According to PET-MAD-S 1.6 (machine-learned potential), ordered Hf₀.₇₅Ti₀.₂₅N [R3̄m, no. 166] ((0001) plane strained biaxially by +2%) has an energy relative to the unstrained cell of 10.09 meV/atom and a mean in-plane stress, positive in tension of 7.162 GPa.

In experiments on Cs2SnBrI5 (alloy, Fm-3m), the optical gap is 1.38 eV (film, UV-vis-NIR absorption edge). According to r2SCAN+D3(BJ)-ATM, Cs₂SnBrI₅ [I4mm, no. 107] has a computed band gap of 0.46 eV.

According to r2SCAN meta-GGA, Cs₂PdBr₄ [P4/mmm, no. 123] (remark: doubtful) has a hole mass (harmonic mean over directions) of 3.981 m_e.

According to DFT (PBEsol), FePtGeSi [P21] (remark: doubtful) has a computed band gap of 0.00 eV.